Simulation summary

compound; space group; theory; remark; result; experiment
Pt2NiAg2Cu7; Pmm2; SevenNet-l3i5 (machine-learned potential); without LO-TO splitting; top optical phonon 236 cm⁻¹; -
Pt; Fm-3m; LDA; -; "elastic constant C44 85.29 GPa; Poisson's ratio (Hill average) 0.392; longitudinal speed of sound in a polycrystal 4.311 km/s; transverse speed of sound in a polycrystal 1.815 km/s; elastic Debye temperature 249.4 K"; C44 = 73.4 GPa (single crystal, 300 K, inelastic X-ray scattering), Poisson's ratio = 0.39 (298 K, annealed), longitudinal speed of sound = 4.15 km/s, transverse speed of sound = 1730 m/s (293 K), Debye temperature = 229 K